DFT results

ZrNiSi2 (Pmn21), -1.6% biaxial strain in the (001) plane by DFT (LDA) -> atomic volume 13 Å³/atom
Mg2CdSn5Se8 (Pm) by DFT (LDA) -> calculated E<sub>gap</sub> 0.6 eV
AlBN<sub>2</sub> (P-6m2), at p = 6 GPa by rVV10 -> m<sub>e</sub>* 0.55 m_e
TiSn<sub>3</sub>S<sub>4</sub>Te<sub>4</sub> (R3m) by PET-OMat-S (machine-learned potential) -> formation energy -0.4 eV atom⁻¹
HfZrO<sub>4</sub> (Pc) by DFT-PBE (remark: doubtful) -> direction-averaged hole mass m<sub>h</sub> (harmonic mean) 2.474 m_e
Be<sub>3</sub>ZnO<sub>4</sub> (Amm2) by DFT-PBE -> unit-cell parameter a 2.797 Å, cell parameter along the b axis 6.785 Å, unit-cell parameter c 7.260 Å, ρ<sub>calc</sub> 3.770 g/cc, average nearest-neighbour interatomic distance 1.668 Å
SnWO5 (I4mm), at 9 GPa by BLYP -> atomic volume 18 Å³/atom
Gd<sub>2</sub>O<sub>2</sub>Se (P-3m1) by SCAN -> largest local magnetic moment (spin contribution) 6.838 μ_B
VAlO<sub>3</sub> (R32) by DFT-PBEsol -> formation energy -2.7 eV atom⁻¹
Hf<sub>2</sub>Ta<sub>3</sub>NbC<sub>6</sub> (Pm), -3% (001) biaxial strain, out-of-plane dimension fixed by DFT-r2SCAN -> average nearest-neighbour interatomic distance 2.202 Å, shortest bond length from Nb to its first coordination sphere 2.205 Å, maximum distance from Nb to its first-shell neighbors 2.213 Å
Fe3GeS4O (P-6m2), -1.2% biaxial strain in the (0001) plane by MACE-MPA-0 (machine-learned potential) -> strain-induced change in total energy 2.166 meV per atom, ⟨σ<sub>∥</sub>⟩ (tension positive) -1.657 GPa
wurtzite GaAs (P6<sub>3</sub>mc) by DFT-HSE06 -> calculated E<sub>gap</sub> 0.8 eV; vs lab value: GaAs (zincblende, F-43m): band gap 1.43 eV
Hf2TiMoSi4 (Pmmm), at 6 GPa by DFT-PBE -> maximum distance from Si to its first-shell neighbors 2.998 Å, dilatation ΔV/V -4.060 %
Cd<sub>2</sub>SnSiO<sub>6</sub> (R3), lattice fixed to that of Mg<sub>2</sub>SnSiO<sub>6</sub> by DFT-PBE -> m<sub>e</sub>* 0.27 m_e
NbS<sub>2</sub>, ultrathin sheet by GFN1-xTB (tight binding) -> mean density of states in a window of roughly ±0.2 eV centred on E<sub>F</sub> 1.475 states/eV per atom
hexagonal FeNiGe, +1.6% equibiaxial strain in (11-20) by DFT-PBE -> calculated E<sub>gap</sub> 0.0 eV
LuGa<sub>3</sub> (Pm-3m) by DFT-PBEsol (remark: doubtful) -> average v<sub>F</sub> 7.899 10⁵ m/s
HgZnTe<sub>2</sub> (P-4m2) by DFT-PBE -> unit-cell parameter a 4.517 Å, unit-cell parameter c 6.436 Å, ρ<sub>calc</sub> 6.591 g/cc, average nearest-neighbour interatomic distance 2.734 Å
LaScAl<sub>2</sub>O<sub>6</sub> (P4/mmm) by SevenNet-0 (machine-learned potential) -> atomic volume 10 Å³/atom
NiSi2 (Fm-3m) by DFT-PBEsol -> elastic stiffness c44 75.67 GPa
AlB<sub>7</sub>N<sub>8</sub> (Cmm2), -3% uniaxial deformation along [001] by PET-OMat-S+D3(BJ) (machine-learned potential) -> atomic volume 9 Å³/atom
AuSbSSe (R3m) by PBE+D3(BJ) -> atomic volume 22 Å³/atom
YScInN<sub>3</sub> (P3m1), shear strain of +1.2% between the [11-20] and [0001] directions by DFT-PBE (remark: doubtful) -> m<sub>e</sub>* 0.49 m_e
CrSi<sub>2</sub> (Fm-3m) by PW91 (remark: without LO-TO splitting) -> highest phonon wavenumber at q = 0 (without LO–TO splitting) 301 cm⁻¹; vs lab value: CrSi2 (P6222): highest zone-centre phonon 456 cm⁻¹ (the highest Raman-active mode, at 295 K, by Raman spectroscopy, on a single crystal)